Compound & Symmetry & Case & Functional & Unit-cell parameter a [Å] & Length of lattice vector c [Å] & Crystallographic density D_x [g/cm3] & Average nearest-neighbor distance [Å] & Shortest center-to-vertex distance in the Zr coordination polyhedron [Å] & Maximum distance from Zr to its first-shell neighbors [Å] & experiment \\
\hline
hexagonal Zr₃O & P6₃22, No. 182 & at a pressure of 10 GPa & r²SCAN & 5.533 & 5.091 & 7.127 & 2.232 & 2.232 & 2.232 & Zr3O (P6322): a = 5.617, c = 5.185 Å (powder, doped, neutron diffraction) \\